Simulation summary

Formula	Space group	System	Method	Remark	Result	measured
monoclinic ordered W0.5Mo0.5S0.5Se1.5	No. 8	-	GGA-PBE	-	hole mass (harmonic mean over directions) 0.820 m_e	-
tetragonal strontium titanate	-	tantalum incorporated on the titanium sublattice, 1 in 8	WC	-	calculated widest gap near the Fermi level 2.050 eV; calculated gap between filled and empty levels 0.000 eV	undoped SrTiO3 (perovskite, I4/mcm): band gap 3.26 eV (single crystal, 3 K, optical absorption)
cubic ReO3	Pm-3m	Cl substituting for O, 1 in 24	r²SCAN	-	lattice constant a 3.760 Å; mean distance from the doped site to its 2 nearest neighbours 2.322 Å; change in volume per atom -0.438 %	-
cubic ordered Si0.625Ge0.375	No. 215	-	WC	doubtful: it includes the strain energy of another functional's geometry	energy of mixing from Ge and Si in the Fd-3m structure 14.47 meV/atom	-